Simulation summary

DFT-HSE06 run on Li2PtO3 (C2/m), at 15 GPa finished: calculated direct band gap = 4.006 eV; vs experiment: Li2PtO3 (C2/m) at ambient pressure: band gap 2.3 eV (UV-visible reflectance)
TASK run on tetragonal CsKRb₂Mg₄P₄ (I4mm, no. 107), +2% biaxial strain in (100), no Poisson relaxation finished: calculated direct band gap = 3.402 eV
LMBJ run on trigonal Na₃In₂GaO₆ (P3̄1m, no. 162), uniaxial [0001] strain of -2% finished: calculated direct band gap = 5.127 eV
DFT-HSE06 run on rhombohedral Mg₂ScTaO₆ (R3, no. 146), +1.5% biaxial strain in (0001), no Poisson relaxation finished: calculated direct band gap = 6.205 eV
r2SCAN+D3(BJ) run on SrHOBr (P63mc), on the lattice of SrHOCl finished: calculated direct band gap = 5.590 eV
DFT-PBEsol run on Rb3BrI2 (P-3m1), on the lattice of K3BrI2 finished: calculated direct band gap = 3.988 eV
DFT-HSE06 run on CuAlTe2 (I-42d), +1.5% biaxial strain in the (100) plane finished: calculated direct band gap = 2.144 eV, energy relative to the unstrained structure = 2.724 meV/atom, average of the two in-plane principal stresses (tension taken as positive) = 1.035 GPa; vs experiment: unstrained CuAlTe2 (I-42d): band gap 2.18 eV (single crystal, 80 K, absorption edge from transmission and reflection)
DFT-HSE06 run on orthorhombic SrAg₂SiS₄ (I222, no. 23) finished: calculated direct band gap = 2.141 eV